DFT results

At the r²SCAN+D3(BJ) level, CF5NS2 (#2) (under 1 GPa pressure) shows a volume of 13.7 Å^3/atom. In the lab, CF5NS2 (P-1) at ambient pressure shows a volume of 15.72 Å³/atom (diffraction).